Simulation summary

Crystal  Symmetry  System  Theory  Remark  Result  experiment
HfTa2Nb2C5  P-1, no. 2  P-1 configuration  PBEsol  -  calculated band gap E_g 0.0 eV  -
CuFeZr2O6  R3, no. 146  -  r2SCAN+rVV10  -  net spin moment 0.5 μ_B/atom  -
Na2YAuCl6  Fm-3m, no. 225  -  PET-MAD-S 1.6 (machine-learned potential)  -  mean atomic volume 30 Å³ per atom  -
BaAuTeF  P4/nmm, no. 129  -  PBE0  -  calculated band gap E_g 2.2 eV  -
NiClI  -  two-dimensional crystal, in-plane strain: -0.5%, biaxial  HSE03  -  net spin moment 0.7 μ_B/atom  -
Ba6GeN2Te  P-6m2, no. 187  -  HSE06  -  calculated minimum direct energy gap 0.769 eV  -
ordered NbGa0.75Al0.25  Pmmm, no. 47  -  MACE-MPA-0 (machine-learned potential)  -  compression modulus 173 GPa  -
PtPb2  P31m, no. 157  -  LDA  -  mean atomic volume 24 Å³ per atom  -
wurtzite MgTe  P63mc  -  PBE  without LO-TO splitting  maximum zone-center phonon frequency (no LO-TO splitting) 255 cm-1  -
Li2TaNbO6  R-3, no. 148  -1% uniaxial strain parallel to [1-100]  PW91  -  elastic strain energy 0.757 meV/atom; uniaxial stress σ (positive in tension) -2.217 GPa  -
Ge2CdZnO4  Cm, no. 8  -  MACE-MPA-0 (machine-learned potential)  -  compression modulus 19 GPa  -
vacancy-ordered double perovskite cesium tin(IV) iodide  -  -  PBE  -  calculated minimum direct energy gap 0.260 eV  -
θ-tantalum nitride  -  -  CHGNet 0.3.0 (machine-learned potential)  -  second-order elastic constant C44 76.74 GPa; polycrystalline Poisson's ratio ν (Hill average) 0.388; polycrystalline longitudinal sound velocity 5.366 km/s; transverse wave speed c_T in a polycrystalline solid 2.300 km/s; θ_D from elastic constants 348.9 K  -
CaCoNiAs2  I-4m2  -  MACE-MPA-0 (machine-learned potential)  -  E_f -0.6 eV per atom  -
CsScCl4  R-3m, no. 166  -  SevenNet-l3i5 (machine-learned potential)  without LO-TO splitting  maximum zone-center phonon frequency (no LO-TO splitting) 329 cm-1  -
GaBNP  P-6m2, no. 187  -  r2SCAN+rVV10  -  mean atomic volume 18 Å³ per atom  -
ordered In0.5Al0.5As  P3m1, no. 156  +3.6% [0001] uniaxial strain, lateral dimensions fixed  HSE06@PBE  -  calculated band gap E_g 0.8 eV  -
PbO  -  sheet, +1% uniaxial strain along a shortest lattice vector  PBE0@PBE  -  valence band maximum below the vacuum level 6.1 eV  -
lanthanum arsenate (LaAsO4)  I4_1/amd, no. 141  pressure: 4 GPa  PET-OMat-S+D3(BJ) (machine-learned potential)  -  mean atomic volume 15 Å³ per atom  -
BaMnInF7  C2/c, no. 15  -  PBE+U  -  maximum site-projected spin moment 4.660 μ_B  -
HfZrGe2O8  I-4, no. 82  -  PBE  -  lattice parameter a 4.911 Å; c 10.65 Å; ρ 7.021 g/cm3; average nearest-neighbor distance 1.862 Å; shortest center-to-vertex distance in the Hf coordination polyhedron 2.144 Å; first-shell Hf bond distance (max.) 2.279 Å  -
TaNbO5  Pmm2  -  PBEsol  -  conduction-band effective mass 0.56 mₑ  -
TiW  Cmmm  -  revPBE  -  lowest optical-branch frequency at the BZ center (negative for an imaginary mode) 148.9 cm-1  -
KScPb2O6  Amm2, no. 38  pressure: 4 GPa  PBEsol  -  mean atomic volume 15 Å³ per atom  -
NiAs-type SnCu  -  -  SevenNet-0 (machine-learned potential)  -  mean atomic volume 19 Å³ per atom  volume 19.33 Å³/atom (diffraction)
CdBr2  -  sheet, +1.5% biaxial strain in its plane  r2SCAN  -  valence band maximum below the vacuum level 7.7 eV  -
Li2NbBiO6  R3, no. 146  -  PBEsol  -  lattice parameter a 5.346 Å; c 14.29 Å; ρ 5.800 g/cm3; average nearest-neighbor distance 2.015 Å  -
K3ScCl6  Fm-3m, no. 225  -  PET-OMat-S+D3(BJ) (machine-learned potential)  -  mean atomic volume 31 Å³ per atom  -
Cs2Sn2Cl3I3  P-4m2, no. 115  -  MACE-MPA-0 (machine-learned potential)  -  mean atomic volume 43 Å³ per atom  -
Ti3Co3Ge2Si  P-6  +2.4% uniaxial strain along [1-100]  r2SCAN  -  lattice parameter a 6.159 Å; c 3.717 Å; ρ 6.814 g/cm3; average nearest-neighbor distance 2.411 Å; shortest center-to-vertex distance in the Si coordination polyhedron 2.299 Å; first-shell Si bond distance (max.) 2.578 Å  -
Co4HfZrSi4  P4/mmm, no. 123  +3.6% uniaxial strain parallel to [110]  PBEsol  -  average DOS within approximately ±0.2 eV of the Fermi level 0.640 states/eV per atom; elastic strain energy 14.55 meV/atom; uniaxial stress σ (positive in tension) 9.143 GPa  -
BaSrCa2Sn2  Pmn21  -  PBEsol  -  first-shell Sn bond distance (max.) 3.761 Å  -